According to SOGGA, PdWP₂ [No. 194] has a volume of 14.6 Å^3/atom.
At the r²SCAN+D3(BJ)+SOC level, Sc₂GeSe [No. 166] shows a volume of 20.5 Å^3/atom.
According to WC, HfSiO4 [I41/amd] (+1% biaxial strain in the (100) plane) has a volume of 10.9 Å^3/atom. Experiment gives unstrained HfSiO4 (I41/amd) a volume of 10.73 Å³/atom (diffraction).
According to r2SCAN, ordered In₀.₇₅Ga₀.₂₅P [No. 115] has a volume of 24.3 Å^3/atom.
According to rigid-ion Morse (force field), ZnSiO3 [R3c] has a volume of 8.9 Å^3/atom. As measured, ZnSiO3 (C2/c) has a volume of 11.05 Å³/atom (diffraction).
According to r2SCAN, Ta₁₀VCr [No. 12] has a volume of 17.2 Å^3/atom.
According to r2SCAN, Ta3NbAu6 [Amm2] has a volume of 17.4 Å^3/atom.
At the LDA level, SrAg2P2 [I4/mmm] shows a volume of 18.8 Å^3/atom.
At the r²SCAN+D3(BJ) level, LaFBrI [No. 160] shows a volume of 29.2 Å^3/atom.
According to rSCAN, NbCoSi [No. 216] has a volume of 14.6 Å^3/atom.
According to HSE06, Ti₃MoCuNi [No. 139] has a volume of 14.5 Å^3/atom.
At the PET-OMAD-S (machine-learned potential) level, ordered GaP₀.₅Sb₀.₅ [No. 12] (remark: doubtful) shows a volume of 19.8 Å^3/atom.